Simulation summary

alpha-rhombohedral B / GW (G0W0@PBE) / computed bandgap 1.89 eV [experimental value: B (phase not stated): band gap = 1.55 eV (298 K)]
As1 Ga3 P2 [#119] / mBJ / computed bandgap 2.21 eV
bcc V / revPBE / computed bandgap 0.00 eV [experimental value: band gap = 0 eV (a metal, no gap)]
hexagonal Li3P [#194] / GW (G0W0@PBE) / computed bandgap 1.46 eV